L12-ordered Au3Cu, (111) surface plane, 4.6 Å thin film by PBE+D3 (remark: doubtful: it includes the strain energy of another functional's geometry) => surface energy 1.5 J/m²
orthorhombic palladium nickel silicide (PdNiSi2) in Pmn2_1, no. 31, (100) surface plane, 6.8 Å thin film by r2SCAN+rVV10 => work function φ 4.8 eV
Pt6TeSe10S, sheet by r²SCAN (remark: doubtful) => E_vac − E_CBM 4.3 eV
CaScPt4 in F-43m, Sr substituting for Ca, 1 in 4 by r²SCAN => N(E) within ~0.4 eV of EF 0.627 states/eV per atom
trigonal Au-Cu-Sn compound Au5CuSn6 in P-3m1, no. 164 by PBEsol => lowest zone-center optical phonon frequency (negative if imaginary) 29.66 1/cm
Hf2SnSiO8 in Cmm2, neutral O vacancy (site 2 of 4), 24-atom cell by HSE06@PBE => calculated max. energy gap near EF 3.751 eV, calculated ε(lowest unoccupied) − ε(highest occupied) 3.751 eV
InGaPAs in R3m, (11-20) surface, 6.2 Å film by revPBE+D3(BJ) => E_vac − E_CBM 4.5 eV
trigonal cadmium mercury zinc sulfide (CdHgZn2S4) in P3m1, no. 156 by r²SCAN => volume per atom 23 Å³/atom
Ti, (10-10) film, about 10 Å thick by PBEsol => cell length a 2.900 Å, b 4.585 Å, mean nearest-neighbor separation 2.805 Å, vertical distance between the top and bottom atoms 8.239 Å
double perovskite Ba2ScNbO6, strontium incorporated on the scandium sublattice, 1 of 4 replaced by MACE-MPA-0 (machine-learned potential) => substitution energy 4.9 eV
monoclinic Au-Al compound AuAl in P2_1/m, no. 11 by PBE => formation energy -0.4 eV per atom [lab value: AuAl (β): formation enthalpy -77.4 kJ/mol]
trigonal In2AsSb in P3m1, no. 156, (11-20) surface plane, 8.9 Å thin film by HSE06 => calculated Eg 1.6 eV [lab value: InAs0.50Sb0.50 (alloy, zinc blende, F-43m): band gap 0.11 eV (film, 5 K, magneto-infrared transmission)]